Simulation summary

Crystal & Space group & System & Theory & Remark & Result & measured \\
\hline
SrPtGe$_3$ & I4mm & +2.4% uniaxial strain along [001] & DFT (PBEsol) & - & density of states within about 0.2 eV of the Fermi level 0.317 states/eV per atom; energy relative to the unstrained cell 2.789 meV/atom; uniaxial stress, positive in tension 1.947 GPa & - \\
Mo2IrRh & P4/mmm & - & DFT (LDA) & - & density of states within about 0.2 eV of the Fermi level 0.544 states/eV per atom; mean Fermi velocity 6.709 10⁵ m/s & - \\
CsNaZn$_2$P$_2$ & P-3m1 & - & HSEsol & - & computed band gap 1.25 eV & - \\
K4Pt2S2TeSe & Cm & - & hybrid DFT (HSE06) & doubtful & hole mass (harmonic mean over directions) 1.588 m_e & - \\
Sc3AlN4 & Amm2 & - & PET-OMat-S+D3(BJ) (machine-learned potential) & - & volume 13.7 Å³ per atom & - \\
GeSb$_3$ & R-3m & - & hybrid DFT (HSE06) & - & volume 28.4 Å³ per atom & - \\
Ti2InN & R-3m & - & DFT (r2SCAN) & - & energy of formation -1.18 eV per atom & - \\
SrCaO$_2$ & I4$_1$/amd & +3% uniaxial strain along [110], other dimensions held & hybrid DFT (HSE06) & - & computed smallest direct gap 4.948 eV & - \\
TaPd$_2$ & Immm & -1.5% uniaxial strain along [001] & r2SCAN+SOC & - & volume 15.4 Å³ per atom & unstrained TaPd2 (Immm): volume 15.36 Å³/atom (diffraction) \\
AgP$_2$ & P2$_1$/c & +1% biaxial strain in the (100) plane & evGW0@r2SCAN & - & computed smallest direct gap 1.246 eV & - \\
NaBiHf2O6 & Imm2 & - & r2SCAN+D3(BJ)-ATM & - & computed band gap 3.47 eV & - \\
MgZn$_3$O$_4$ & I4/mmm & - & hybrid DFT (HSE06) & doubtful: it includes the strain energy of another functional's geometry & energy of formation -1.79 eV per atom & - \\
SrBaSeTe & R3m & - & DFT (r2SCAN) & - & computed band gap 2.08 eV & - \\
Zn$_6$SnO$_8$ & Fm-3m & - & rigid-ion Morse (force field) & - & volume 10.2 Å³ per atom & - \\
Y$_2$Ag$_2$Se$_3$S & Cm & - & DFT (PBEsol) & - & mean electronic relative permittivity 8.387; long-wavelength refractive index (mean over directions) 2.896 & - \\
RuRhAl & Cmcm & - & DFT (LDA) & - & volume 13.5 Å³ per atom & - \\
ZnHg$_3$Te$_4$ & R3m & - & BEEF-vdW & without LO-TO splitting & top optical phonon 160 cm⁻¹ & - \\
PtSiS & Pca2$_1$ & at 10 GPa & hybrid DFT (HSE06) & - & computed band gap 2.06 eV & - \\
SrCdBiF & P4/nmm & -2% uniaxial strain along [110] & DFT (r2SCAN) & without LO-TO splitting & top optical phonon 231 cm⁻¹ & - \\
Cd$_3$Zn$_2$Se$_2$Te$_3$ & Imm2 & - & HSE12+SOC & - & volume 29.9 Å³ per atom & - \\
Cs$_4$SiGeS$_6$ & Cm & at 8 GPa & AM05 & - & computed band gap 2.64 eV & - \\
W$_3$TaSe$_4$Te$_4$ & Pmm2 & - & r2SCAN+rVV10 & - & volume 23.7 Å³ per atom & - \\
TiV4AlC2 & P-6m2 & - & MACE-MPA-0 (machine-learned potential) & - & energy of formation -0.45 eV per atom & - \\
Mn$_2$FeNi & Pmm2 & - & hybrid DFT (HSE06) & - & volume 10.0 Å³ per atom & - \\
SrCu$_2$Ga$_3$ & P6/mmm & - & DFT (LDA) & - & density of states within about 0.2 eV of the Fermi level 0.273 states/eV per atom & - \\
NbTa$_2$ & Fd-3m & - & SevenNet-0 (machine-learned potential) & - & shear modulus (Hill average) 32.32 GPa; Young's modulus (Hill average) 90.93 GPa; elastic constant C11 204.7 GPa; elastic constant C12 141.3 GPa; elastic constant C44 32.73 GPa; highest zone-centre vibration of the computed cell 149.9 cm⁻¹ & - \\
InGa3N4 & Amm2 & -1% biaxial strain in the (001) plane & GLLB-SC & - & computed smallest direct gap 1.695 eV & InGa3N4 (alloy, P63mc): band gap 2.55 eV (film, 105 nm, 295 K, optical transmission) \\
HfTe$_2$ & P6$_3$mc & -1% biaxial strain in the (0001) plane & rev-vdW-DF2 & - & density of states within about 0.2 eV of the Fermi level 0.316 states/eV per atom; energy relative to the unstrained cell 1.481 meV/atom; mean in-plane stress, positive in tension -0.726 GPa & - \\
AlB$_3$Sb$_2$As$_2$ & Cm & - & rev-vdW-DF2 & - & computed band gap 0.00 eV & - \\
LiBaBi & P-6m2 & - & DFT (PBEsol) & - & elastic constant C13 11.19 GPa; elastic constant C33 58.30 GPa; elastic constant C44 15.35 GPa; Poisson's ratio (Hill average) 0.220; longitudinal speed of sound in a polycrystal 3.031 km/s; transverse speed of sound in a polycrystal 1.816 km/s & - \\
ScMo$_2$B$_6$ & P6/mmm & - & DFT (PBEsol) & - & computed band gap 0.00 eV & - \\
Zr4C2TeSe & P-6m2 & - & DFT (PBEsol) & - & lowest optical phonon at the zone centre (negative if imaginary) 97.59 cm⁻¹; resistivity from phonons at 300 K (in the basal plane) 15.06 μΩ cm; resistivity from phonons at 300 K (along c) 25.34 μΩ cm; electron-phonon coupling constant λ 0.173; electrons' mean free path at 300 K 18.69 nm & - \\